First-principles data

Calculations on 24R-ZnS (+1.5% biaxial strain parallel to (112̄0)) with PBE yield a hole conductivity effective mass (directional harmonic mean) of 0.419 mₑ, a strain-induced change in total energy of 3.352 meV per atom and an average in-plane stress (σxx + σyy)/2 (tensile > 0) of 1.892 GPa. Experiment gives unstrained ZnS (phase not stated) a hole mass of 0.58 m_e.
Calculations on monoclinic In₆PAs₅ [Pm, monoclinic] (shear strain of +1.5% between the [001] and [100] directions) with LAK yield a computed band gap Eg of 0.66 eV.
With PBEsol, we obtain for orthorhombic PbSrTi₂O₆ (lead strontium titanium oxide) [Amm2, orthorhombic] a computed band gap Eg of 2.18 eV. As measured, Pb0.5Sr0.5TiO3 (alloy) has an optical gap of 3.55 eV (film).
With PBE, we obtain for tetragonal Ba₃TaTi₂O₉ (barium tantalum titanium oxide) [P4/mmm, tetragonal] (+2% biaxial strain parallel to (001)) a computed band gap Eg of 0.00 eV.
With GW (G0W0@PBE), we obtain for wurtzite ZnO [P6₃mc, hexagonal] a computed smallest valence-to-conduction band gap at the same k-point of 1.591 eV. When it is measured, the band gap is 3.2 eV (bulk).
With PBE, we obtain for monoclinic YSc₂InN₄ (yttrium scandium indium nitride) [Cm, monoclinic] a computed band gap Eg of 0.75 eV.
With LDA, we obtain for CsGaS₂-mC16 (+2.4% biaxial strain parallel to (001)) (remark: doubtful: it includes the strain energy of another functional's geometry) a strain-induced change in total energy of 14.66 meV per atom.
Calculations on monoclinic HfSnI₈ (hafnium tin iodide) [P2, monoclinic] with PET-MAD-S 1.6+D3(BJ) (machine-learned potential) yield an atomic volume of 39.9 Å^3/atom.
With PBEsol, we obtain for cubic GaHF [F4̄3m, cubic] (at a pressure of 12 GPa) an atomic volume of 10.1 Å^3/atom.
With rigid-ion Morse (force field), we obtain for tetragonal CaBaSn₂O₆ (calcium barium tin oxide) [P4/mmm, tetragonal] (remark: without LO-TO splitting) a highest phonon wavenumber at q = 0 (without LO–TO splitting) of 790 cm-1.
Calculations on B1 YN with PBEsol yield a ρ_calc of 5.969 g/cm3, a nearest-neighbor distance averaged over all atoms of 2.428 angstrom, a lattice parameter a of 4.856 angstrom and a ⟨d⟩ from the Y site to its 6 NNs of 2.428 angstrom. Experiment gives YN (Fm-3m) a density of 5.9 g/cm³ (cubic, theoretical density) and a = 4.88 Å (X-ray diffraction).
With PBE, we obtain for hexagonal La₈Te (lanthanum telluride) [P6̄2m, hexagonal] (shear strain of +4.5% between the [112̄0] and [11̄00] directions) a DOS within ~0.2 eV of EF of 1.486 states/eV per atom.
With PBE+D3(BJ), we obtain for trigonal Mo₂SeTe₃ [P3m1, trigonal] (+1% strain applied along the [112̄0] axis) a lowest zone-center optical phonon frequency (negative if imaginary) of 30.41 cm-1.
Calculations on zinc-blende SiGe [F4̄3m, cubic] with PET-OMAD-S (machine-learned potential) (remark: without LO-TO splitting) yield a highest phonon wavenumber at q = 0 (without LO–TO splitting) of 403 cm-1. In the lab, Si0.5Ge0.5 (diamond-type random alloy, Fd-3m) shows a highest zone-centre phonon of 490 cm⁻¹ (film, 300 K, Raman scattering).
Calculations on monoclinic Sn₃Ge₅ (tin germanide) [Pm, monoclinic] (-0.5% biaxial strain parallel to (001)) with PET-OMAD-S (machine-learned potential) yield an atomic volume of 27.1 Å^3/atom.
With PBE, we obtain for ScPb2TaS6 [Fm-3m] (remark: doubtful: the gap is so narrow that the bands may be crossed or inverted) a computed band gap Eg of 0.13 eV.
Calculations on tetragonal intermetallic Ru₂IrNi₂Al₅ [P4mm, tetragonal] (+0.75% biaxial strain parallel to (001)) with PBEsol yield a lattice parameter a of 2.990 angstrom, a unit cell dimension c of 14.30 angstrom, a ρ_calc of 8.395 g/cm3, a nearest-neighbor distance averaged over all atoms of 2.529 angstrom, a shortest Al nearest-neighbour distance of 2.486 angstrom and a maximum distance from Al to its first-shell neighbors of 3.024 angstrom.
Calculations on monoclinic TaW₃Si₈ (tantalum tungsten silicide) [C2/m, monoclinic] with PBE yield an atomic volume of 14.0 Å^3/atom.
Calculations on trigonal C₃Si₅ [P3m1, trigonal] with r2SCAN+rVV10 yield a DOS within ~0.2 eV of EF of 0.228 states/eV per atom.
With r²SCAN, we obtain for orthorhombic CdZnPbO₄ (cadmium zinc lead oxide) [Pmma, orthorhombic] a Hill shear modulus of 44.06 GPa, a modulus of elasticity (Hill average) of 119.5 GPa, a polycrystalline Poisson's ratio ν (Hill average) of 0.356, a polycrystalline longitudinal sound velocity of 5.003 km/s and a polycrystalline transverse sound velocity of 2.367 km/s.
With PET-OMat-S (machine-learned potential), we obtain for orthorhombic FeTeSe [Pmn2₁, orthorhombic] (-1% biaxial strain parallel to (001)) an atomic volume of 18.6 Å^3/atom.
With r2SCAN+D3(BJ), we obtain for tetragonal HgF (mercury fluoride) [I4/mmm, tetragonal] an atomic volume of 18.0 Å^3/atom. Experiment gives it a volume of 18.25 Å³/atom (diffraction).
Calculations on 2H delafossite CuAlO₂ (-1.2% biaxial strain parallel to (0001)) with PBEsol+D3(BJ) yield an atomic volume of 9.5 Å^3/atom. Experiment gives unstrained CuAlO2 (P63/mmc) a volume of 9.99 Å³/atom (diffraction).
With HSE06, we obtain for berlinite AlPO₄ [P3₂21, trigonal] a computed band gap Eg of 7.36 eV. Experiment gives AlPO4 (phase not stated) an optical gap of 8.1 eV.